DFT results

| crystal | symmetry | case | functional | remark | result | experimental value |
|---|---|---|---|---|---|---|
| GaAsSe | Pnma | - | HSE06 | - | calculated VBM–CBM gap 1.71 eV | - |
| InMg2AgS4 | Cm | - | r2SCAN | - | K_0 55 GPa | - |
| CuAg2AsSe4 | I-4 | - | HSE06 | - | calculated direct band gap 0.62 eV; mass per unit volume 5.64 g cm⁻³; E_compound − E_competing phases 7 meV/atom | - |
| CrV | Pm-3m | - | revTPSS | - | average volume per atom 12.0 Å³ per atom | - |
| NaCl-type yttrium monotelluride | - | - | r2SCAN+rVV10 | - | average volume per atom 28.9 Å³ per atom | volume 28.57 Å³/atom (diffraction) |
| V2Sb24O41 | P222 | - | r2SCAN | without LO-TO splitting | highest phonon wavenumber at q = 0 (without LO–TO splitting) 819 cm^-1 | - |
| GaCo3Zr2 (0001) | P63/mmc | - | r2SCAN | - | surface formation energy 2.14 J/m2 | - |
| Ag3PS4 | Pmn21 | - | r2SCAN | - | maximum longitudinal piezoelectric stress coefficient 0.76 C m⁻²; maximum e31,f 1.11 C m⁻² | - |
| RuY3O6 (21-31) | R-3 | - | r2SCAN | - | surface formation energy 1.24 J/m2 | - |
| Cu2TeBr | P4mm | - | linear response in r2SCAN | - | electron-phonon coupling constant λ 0.49 | - |
| delafossite copper(I) aluminate | R-3m | temperature: 300, carriers: electrons, doping: 19 | r2SCAN | - | electron mobility μ_e at 300 K along the second-highest-mobility axis (AMSET) 64 cm² V⁻¹ s⁻¹; relative contribution of polar optical phonons to electron scattering in the pure crystal at 300 K 60 %; Fröhlich scattering rate for electrons in the pristine material at 300 K 13.5 per ps; electron drift mobility μ computed using AMSET at a carrier density of 10¹⁹ cm⁻³ and 300 K 40 cm² V⁻¹ s⁻¹; electron conductivity σ_n at 300 K (10¹⁹ electrons/cm³, AMSET) 65 S/cm; n-type PF_max at 300 K (AMSET, best axis) 10.0 μW/(cm K²) | - |
| Y6C3Te2 | C2/m | - | r2SCAN | - | mass per unit volume 5.30 g cm⁻³; E_compound − E_competing phases -9 meV/atom; cohesive energy of the solid 5.65 eV/atom; N(E_F) 0.30 per eV per atom | - |